First-principles data

According to DFT-HSE06, tetragonal MgMnNi₄Au₂N₂ (space group I4/mmm) (-3% biaxial (100) strain at constant perpendicular cell length) (remark: not the ground state) has a magnetization M of 0.55 μB per atom.

At the DFT-PBEsol level, orthorhombic Zr₂Co₂Ag intermetallic (space group Immm) shows an aggregate compressional wave velocity V_P of 4.861 km s⁻¹, a S-wave velocity of the polycrystalline material of 2.024 km s⁻¹ and a Debye temperature Θ_D from the average sound velocity of 270.8 K.

At the WC level, cubic Rb₂TlRhF₆ (rubidium thallium rhodium fluoride) (space group Fm3̄m) shows a calculated min. direct gap of 1.948 eV.

According to DFT-HSE06, orthorhombic Sc₃P₂Se (space group Immm) has a cell volume per atom of 19.1 A^3/atom.

According to DFT-r2SCAN, cubic Mg₆Bi₂N (magnesium bismuth nitride) (space group Fm3̄m) has a density of states within about 0.2 eV of the Fermi energy of 0.339 states/eV per atom.

According to LDA+U, tetragonal CoNiTe₂O₂ (space group P4mm) (remark: doubtful: it includes the strain energy of another functional's geometry) has an alloy formation enthalpy from the P4/nmm parent compounds NiTeO and CoTeO of -5.631 meV/atom.

According to HSE03, GaBAs2 (space group P3m1) (+2.4% biaxial strain in the (0001) plane, other dimensions held) has a calculated min. direct gap of 0.487 eV.

According to PET-OMat-S (machine-learned potential), monoclinic Y₁₀PN (space group P2/m) (ε_biax = +2% in the (001) plane) has a cell volume per atom of 29.6 A^3/atom.

At the DFT-PBEsol level, cubic AuInSn intermetallic (space group F4̄3m) shows a bulk modulus B_0 of 75 GPa.

At the DFT-PBEsol level, orthorhombic SrCaBeP₂ (strontium calcium beryllium phosphide) (space group Cmc2₁) shows a bulk modulus B_0 of 59 GPa.

According to r2SCANh, Sr3Al2As3P (space group C2) (+2.4% uniaxial strain along [100], other dimensions held) has a calculated min. direct gap of 2.021 eV.

According to DFT-HSE06, rhombohedral Ag₅Sn intermetallic (space group R32) has a cell volume per atom of 18.6 A^3/atom.

At the optB88-vdW level, hexagonal Na₂AgAuTe₂ (sodium silver gold telluride) (space group P6̄m2) shows a density of states within about 0.2 eV of the Fermi energy of 0.034 states/eV per atom.

According to HISS+SOC, HfCu4Al (space group F-43m) has a bulk modulus B_0 of 139 GPa.

At the DFT-PBEsol level, PbCdSn2Te4 (space group P2/m) (-1.6% uniaxial strain along [001]) (remark: without LO-TO splitting) shows a highest phonon wavenumber at q = 0 (without LO–TO splitting) of 118 1/cm.

At the DFT-PBEsol level, monoclinic CrBiO₄ (chromium bismuth oxide) (space group C2/c) (remark: doubtful: it relaxed to a cell whose proportions differ from the given one's by over 8%) shows a formation enthalpy of -1.63 eV per atom.

At the revPBE0 level, hexagonal LiIBr₂ (space group P6₃/mmc) shows a calculated energy gap of 2.55 eV.

At the DFT-r2SCAN level, Mg4ScAg (space group P4/mmm) shows a unit-cell edge length a of 3.310 Å, a length of lattice vector c of 11.63 Å, a ρ of 3.259 g cm⁻³ and a mean nearest-neighbour (NN) spacing of 2.988 Å.

According to DFT (LDA), sphalerite-type cadmium telluride has a cell volume per atom of 33.6 A^3/atom. Experimentally, CdTe (F-43m) has a volume of 34.01 Å³/atom (diffraction).

At the DFT-PBEsol level, MgLaNi2P2 (space group P-3m1) (-0.5% biaxial strain in the (11-20) plane) (remark: without LO-TO splitting) shows a highest phonon wavenumber at q = 0 (without LO–TO splitting) of 334 1/cm.

According to rVV10, monoclinic Pt₂Se₃S (space group P2/m) has a ρ of 8.338 g cm⁻³, a mean nearest-neighbour (NN) spacing of 2.503 Å, a unit-cell edge length a of 6.488 Å, a b-axis lattice constant of 3.745 Å, a length of lattice vector c of 11.02 Å and a conventional unit cell angle β of 101.4 °.

According to PBE0, orthorhombic HgZn₂SSe₂ (space group Imm2) has a calculated min. direct gap of 2.034 eV.

At the PET-OMAD-S (machine-learned potential) level, rhombohedral Na₂SrGeBr₆ (space group R3) shows a minimum optical phonon frequency ω_min at the Γ point (imaginary modes negative) of 44.57 1/cm.

According to MACE-MPA-0+D3(BJ) (machine-learned potential), monoclinic KLiCdO₂ (potassium lithium cadmium oxide) (space group C2/m) has an isotropic shear modulus μ (Hill approximation) of 17.89 GPa, a Hill Young's modulus E_H of 47.87 GPa, a Poisson's ratio (Voigt–Reuss–Hill average) of 0.338, an aggregate compressional wave velocity V_P of 4.222 km s⁻¹, a S-wave velocity of the polycrystalline material of 2.088 km s⁻¹ and a Debye temperature Θ_D from the average sound velocity of 280.4 K.

At the DFT-HSE06 level, orthorhombic BaSrZnGe (barium strontium zinc germanide) (space group Amm2) shows a calculated energy gap of 0.00 eV.

At the optB88-vdW level, hexagonal Ti₃Cu₄Si₂ (titanium copper silicide) (space group P6̄2m) shows a formation enthalpy of -0.38 eV per atom.

According to WC, orthorhombic MnFeIrSn intermetallic (space group Pmmm) has a density of states within about 0.2 eV of the Fermi energy of 0.926 states/eV per atom, a mean magnitude of the group velocity on the Fermi surface of 2.276 10⁵ m/s, a spin polarisation near the Fermi level of -28.56 % and a highest spin moment of any atom of 3.090 μ_B.

At the N12 level, tetragonal Ba₂IrZnN (barium iridium zinc nitride) (space group P4/mmm) (under uniaxial strain of -2% in the [110] direction) (remark: without LO-TO splitting) shows a highest phonon wavenumber at q = 0 (without LO–TO splitting) of 853 1/cm.

At the DFT-PBEsol level, MgTlSb (space group P4/nmm) (remark: doubtful) shows an average high-frequency dielectric constant of 27.86, a directionally averaged lattice thermal conductivity κ_L at 300 K of 1.254 W/(m K), a lattice thermal conductivity perpendicular to the c axis at 300 K of 1.524 W/(m K), a κ_L along the c axis at 300 K of 0.715 W/(m K), an average lattice thermal conductivity of the isotopically pure crystal at 300 K of 1.266 W/(m K) and a directionally averaged long-wavelength refractive index of 5.278.

At the PBEsol+D3 level, tetragonal Na₂AuH₅ (sodium gold hydride) (space group I4mm) shows a Debye temperature Θ_D from the average sound velocity of 255.1 K.

At the rev-vdW-DF2 level, tetragonal TaNbMn₂ intermetallic (space group P4/mmm) shows a density of states within about 0.2 eV of the Fermi energy of 0.313 states/eV per atom and a mean magnitude of the group velocity on the Fermi surface of 4.595 10⁵ m/s.

At the DFT-HSE06 level, orthorhombic SrNi₂Si (strontium nickel silicide) (space group Pmmn) (remark: without LO-TO splitting) shows a highest phonon wavenumber at q = 0 (without LO–TO splitting) of 378 1/cm.